When ScGaAl2N4 (space group P-42m) is calculated with GGA-PBEsol, the volume is 11.6 Å³/atom.
We ran LDA on Rh3CuTi4 (space group P4/mmm) and found that its density of states within about 0.2 eV of the Fermi level is 1.107 states/eV per atom.
When CdHgS2 (space group P-4m2) is calculated with RPA@r2SCAN, the energy of mixing from CdS and HgS in the F-43m structure is -1.305 meV/atom.
When Sc2S3 (space group C2/m) (-2.25% uniaxial strain along [010]) is calculated with r²SCAN, the energy relative to the unstrained cell is 4.191 meV/atom and the uniaxial stress, positive in tension is -2.826 GPa.
We ran HSE06+D3(BJ) on monoclinic AgCdI3 (space group C2/m, no. 12) and found that its calculated band gap is 2.68 eV.
We ran SOGGA11 on orthorhombic ordered Si0.5Ge0.25Sn0.25 (space group Pmm2, no. 25) and found that its volume is 23.8 Å³/atom.
We ran r2SCANh on rhombohedral ordered GaP0.4As0.4Sb0.2 (space group R3m, no. 160) (at 6 GPa) and found that its calculated band gap is 0.93 eV.
We ran r²SCAN on monoclinic SrScTe3 (space group C2/m, no. 12) and found that its elastic Debye temperature is 168.8 K.
When rhombohedral ordered In0.4Ga0.2Al0.4N (space group R3m, no. 160) is calculated with PET-MAD-S 1.6 (machine-learned potential), the lowest optical phonon at the zone centre (negative if imaginary) is 61.87 cm⁻¹, the mean lattice thermal conductivity at 300 K is 61.68 W/(m K), the lattice thermal conductivity across the c axis at 300 K is 79.07 W/(m K) and the mean lattice thermal conductivity at 300 K with a single isotope of each element is 63.62 W/(m K).
When rhombohedral Ca2BiIO6 (space group R3, no. 146) is calculated with AM05 (remark: doubtful: it relaxed to a cell whose proportions differ from the given one's by over 8%), the elastic constant C44 is 7.13 GPa.
We ran PBEsol0 on tetragonal ordered Sn0.5Ge0.5S2 (space group P-42c, no. 112) and found that its calculated band gap is 2.89 eV.
We ran PET-MAD-S 1.6 (machine-learned potential) on V4WRu (space group Cmmm) (-2% biaxial strain in the (001) plane) and found that its lowest optical phonon at the zone centre (negative if imaginary) is 160.3 cm⁻¹.
We ran AK13 on orthorhombic ordered In0.5Ga0.5P0.75Sb0.25 (space group Cmm2, no. 35) (remark: doubtful) and found that its mean electronic relative permittivity is 9.648 and its long-wavelength refractive index (mean over directions) is 3.106.
When Rb2Ca2AsSb (space group P4mm) is calculated with GGA-PBEsol, the volume is 37.0 Å³/atom.
When orthorhombic YNi4Al (space group Cmmm, no. 65) is calculated with HSE06, the formation energy is -0.49 eV/atom.
When tetragonal Co3Cu (space group I4/mmm, no. 139) is calculated with GGA-PBEsol, the density of states within about 0.2 eV of the Fermi level is 1.280 states/eV per atom, the mean Fermi velocity is 2.450 10⁵ m/s, the spin polarisation near the Fermi level is -74.98 % and the largest spin moment on one atom is 1.704 μB.
When zircon-type YVO4 is calculated with GGA-PBEsol, the formation energy is -3.10 eV/atom.
When monoclinic Ca3CoO6 (space group C2/m, no. 12) is calculated with PBEsol+SOC, the density of states within about 0.2 eV of the Fermi level is 0.681 states/eV per atom, the largest spin moment on one atom is 1.421 μB and the largest orbital moment on one atom, in size is 0.044 μB.
When MgTi2Sn (space group P4/mmm) is calculated with GGA-PBEsol, the lowest optical phonon at the zone centre (negative if imaginary) is 169.3 cm⁻¹, the resistivity from phonons at 300 K (in the basal plane) is 21.30 μΩ cm, the resistivity from phonons at 300 K (along c) is 45.20 μΩ cm, the electron-phonon coupling constant λ is 0.371 and the electrons' mean free path at 300 K is 4.558 nm.
When 18R-ZnS is calculated with GGA-PBEsol, the volume is 19.2 Å³/atom. When ZnS (16-layer polytype, P63mc) is measured, the volume is 19.78 Å³/atom (diffraction).
When tetragonal ordered W0.5Mo0.5Si2 (space group P4/mmm, no. 123) is calculated with HSE06, the calculated band gap is 0.00 eV.
When tetragonal MgSe (space group P42/mnm, no. 136) (at 3 GPa) is calculated with LDA, the calculated smallest direct gap is 2.624 eV. Experimentally, MgSe (zinc blende, F-43m) at ambient pressure has a band gap of 4.05 eV (300 K).
When MgCdMo2N4 (space group P-3m1) is calculated with PET-OMat-S (machine-learned potential), the shear modulus (Hill average) is 96.28 GPa, the Young's modulus (Hill average) is 251.7 GPa, the elastic constant C11 is 437.5 GPa, the elastic constant C12 is 144.6 GPa, the elastic constant C13 is 97.17 GPa and the elastic constant C33 is 410.1 GPa.
We ran r²SCAN on tetragonal CaCo2SiSb (space group I4mm, no. 107) and found that its lattice constant a is 3.975 Å, its lattice constant c is 10.77 Å, its density is 6.007 g/cm³, its mean distance to the nearest neighbour is 2.460 Å, its shortest distance from Sb to its first shell of neighbours is 2.484 Å and its longest distance from Sb to its first shell of neighbours is 2.484 Å.
When Ga2CO (space group I-42d) is calculated with WC (remark: doubtful: it includes the strain energy of another functional's geometry), the formation energy is -0.56 eV/atom.
When Heusler ScPd2Sn is calculated with SevenNet-l3i5 (machine-learned potential), the formation energy is -0.87 eV/atom.
When trigonal CsNaHgF6 (space group P312, no. 149) is calculated with GGA-PBEsol (remark: doubtful: the cell is unstable against strain in DFT), the elastic constant C11 is -67.40 GPa, the elastic constant C12 is 113.3 GPa, the elastic constant C13 is 13.87 GPa, the elastic constant C33 is 23.85 GPa, the elastic constant C44 is 5.52 GPa and the shear modulus (Hill average) is 5.99 GPa.
When tetragonal SeO2 (space group P42/mbc, no. 135) (+2.25% shear, axes [110] and [001]) is calculated with HSE06+D3(BJ), the lowest optical phonon at the zone centre (negative if imaginary) is 46.02 cm⁻¹.
We ran rev-vdW-DF2 on tetragonal ordered LaOBr0.5I0.5 (space group P4mm, no. 99) and found that its formation energy is -3.19 eV/atom.
We ran r²SCAN on orthorhombic Mg3Hf2TiIr3Al3 (space group Imm2, no. 44) ((001) in-plane biaxial strain of +0.75%) and found that its lattice constant a is 4.511 Å, its lattice constant b is 13.52 Å, its lattice constant c is 6.283 Å, its density is 9.839 g/cm³, its mean distance to the nearest neighbour is 2.702 Å and its shortest distance from Al to its first shell of neighbours is 2.717 Å.
When tetragonal RhAu2Zn3 (space group P4/mmm, no. 123) is calculated with r2SCAN+rVV10, the density of states within about 0.2 eV of the Fermi level is 0.241 states/eV per atom.
When Mo3Pb (space group Pm-3n) is calculated with GGA-PBEsol, the lowest optical phonon at the zone centre (negative if imaginary) is 72.84 cm⁻¹.